DFT results

With PBE, we obtain for VGeSi (space group F222) (on the lattice of TiGeSi) a density of states N(E) averaged over approximately EF ± 0.2 eV of 0.749 states/eV per atom.
With PBEsol, we obtain for ZnZrP (space group P-62m) (+1.2% uniaxial strain along [0001]) a density of states N(E) averaged over approximately EF ± 0.2 eV of 0.558 states/eV per atom, an E_strained − E_unstrained of 1.062 meV atom⁻¹ and a σ (uniaxial, tension positive) of 1.630 GPa.
Calculations on NiTaSi₄ (space group F222) with LDA yield a density of states N(E) averaged over approximately EF ± 0.2 eV of 0.666 states/eV per atom.
In the lab, Co (Fm-3m) shows a Young's modulus of 199.7 GPa (β (fcc), 298 K) and a C11 of 225 GPa (298 K). In the lab, Co (P63/mmc) shows a shear modulus of 76.5 GPa. Calculations on Co (space group Fm-3m) with LDA yield a density of states N(E) averaged over approximately EF ± 0.2 eV of 1.365 states/eV per atom, a mean carrier speed at the Fermi energy of 3.281 10⁵ m/s, a spin polarisation in the vicinity of the Fermi level of -41.14 %, a shear modulus (VRH average) of 125.4 GPa, a Hill-averaged Young's modulus of 323.4 GPa and a second-order elastic constant C11 of 354.8 GPa.
Calculations on NiPtFe₂ (space group P2/m) with r²SCAN yield a density of states N(E) averaged over approximately EF ± 0.2 eV of 0.854 states/eV per atom, a mean carrier speed at the Fermi energy of 3.362 10⁵ m/s, a spin polarisation in the vicinity of the Fermi level of -64.02 % and a largest single-site spin moment (m_max) of 3.042 Bohr magnetons.
Calculations on CaF2-type cobalt disilicide (+2.4% uniaxial strain along [111]) with PBEsol yield a density of states N(E) averaged over approximately EF ± 0.2 eV of 0.343 states/eV per atom, a mean carrier speed at the Fermi energy of 7.444 10⁵ m/s, an E_strained − E_unstrained of 5.658 meV atom⁻¹ and a σ (uniaxial, tension positive) of 5.755 GPa.
With MS2, we obtain for a 2D slab of tantalum disulphide (-1.5% biaxial strain in its plane) a density of states N(E) averaged over approximately EF ± 0.2 eV of 0.722 states/eV per atom, an E_strained − E_unstrained of 7.871 meV atom⁻¹ and a mean in-plane stress (σxx + σyy)/2 (negative in compression) of -2.657 N/m.
With LDA, we obtain for WSiC₂ (space group P6₃mc) a density of states N(E) averaged over approximately EF ± 0.2 eV of 0.359 states/eV per atom.